Computed values

## Al4Sb3As [R-3m], at 1.5 GPa
PBEsol results
volume per atom: 21 A^3/atom

## ZnGePAs [R3m, #160], pressure: 1 GPa
HISS results
volume per atom: 21 A^3/atom

## AgBiO2 [C2/m, #12]
mBEEF results
volume per atom: 19 A^3/atom

## Mo2RuNi [Pmm2]
OFR2 results
volume per atom: 14 A^3/atom

## Sr2PbSnO6 [P21/c, #14]
MACE-MPA-0 (machine-learned potential) results
volume per atom: 15 A^3/atom

## TiAl3-type Pd3In [I4/mmm], at 7.5 GPa
PET-OMat-S (machine-learned potential) results
volume per atom: 16 A^3/atom

## Au6LiAg [Cmmm, #65], +1.5% strain applied along the [010] axis
HSE03+SOC results
volume per atom: 17 A^3/atom

## zinc blende AlSb, pressure: 3 GPa
r2SCAN results
volume per atom: 28 A^3/atom
measured: AlSb (F-43m) at ambient pressure: volume 28.86 Å³/atom (diffraction)